First-principles data

formula & symmetry & theory & E_form [eV per atom] & measured \\
\hline
Ge2Te3 & P-31m & HSEsol & 0.0 & - \\
Au2PdSr6 & Pnnm & r²SCAN & -0.5 & - \\
Sb3AsTe6 & R3m & r2SCAN+D4 & -0.1 & - \\
PaLaSe4 & R-3m & r2SCANh & -1.9 & - \\
GaCsBr4 & Pnma & r²SCAN & -1.4 & - \\
Sc4SiS2 & Cmc21 & r²SCAN & -1.5 & - \\
Tl3F5 & Pnma & r2SCAN0 & -2.0 & - \\
MoRb2O4 & C2/m & r2SCANh & -2.2 & formation enthalpy -1493.7 kJ/mol \\
AlMgCa & Imma & r²SCAN & -0.2 & - \\
TlGeF3 & P1 & r2SCAN+rVV10 & -2.1 & - \\
Be13Ba & Fm-3c & r²SCAN & 0.0 & - \\
PtHo4Si3 & Pmm2 & r²SCAN & -1.0 & - \\
SnTi3O8 & P2/m & HSE & -2.8 & - \\
Ca4FeAl5Si6O26H2 & Pm & r2SCAN+U & -3.1 & - \\
Cr3CoMg2S8 & R-3m & r²SCAN & -1.1 & - \\
Ta4GaSi & I422 & r²SCAN & -0.5 & - \\
Mo3Fe2O12 & Pbcn & r2SCAN+U & -1.9 & Mo3Fe2O12 (P21/c): formation enthalpy -2937 kJ/mol \\
SrHgSn & P63mc & r2SCAN+rVV10 & -0.7 & - \\
Ge3Te4 & R-3m & HSE06+D3 & -0.1 & - \\
Ti2Mg3O7 & Cmc21 & r²SCAN & -3.1 & - \\
AgGaSnS4 & I-4 & r2SCAN+rVV10 & -0.5 & - \\
In4Pd3Li & R-3m & r²SCAN & -0.5 & - \\
Cs2ZnZrSe4 & Fddd & r2SCAN+rVV10 & -1.4 & - \\
HfSc5N5 & C2/m & r²SCAN & -2.0 & - \\
MoSb2O6 & P-1 & r2SCAN+rVV10 & -1.8 & - \\
Cu2Ni5Ta & I4/mmm & r²SCAN & -0.1 & - \\
AlZn2CuTe4 & I-42m & r²SCAN & -0.5 & - \\
Heusler Ni2HfAl & Fm-3m & r²SCAN & -0.6 & formation enthalpy -232.8 kJ/mol (high-temperature direct synthesis calorimetry) \\
Nb3AuZn & P213 & r²SCAN & -0.1 & - \\
Al5Sb3Te3 & Cm & HSE & -0.4 & - \\
Sc5O7 & C2/m & r²SCAN & -3.7 & - \\
CuNi4Co2 & R-3m & GGA-PBEsol & 0.0 & - \\